First-principles data

formula, space group, system, experimental value, functional, vacuum work function [eV]
rock-salt GdN(001) slab, -, film thickness 4.9 Å, -, DFT-PBEsol, 2.35
WCo, P-6m2, "(11-20) surface, 5.4 Å film", -, RPBE, 4.11
AuMg3, -, "thin film exposing the (0001) face, about 13 Å thick, with mercury in place of the outermost magnesium", -, DFT-PBE, 4.19
alpha-Ta(110) slab, -, film thickness 11.7 Å, "work function = 4.8 eV (bcc, (110) face)", PW91, 4.77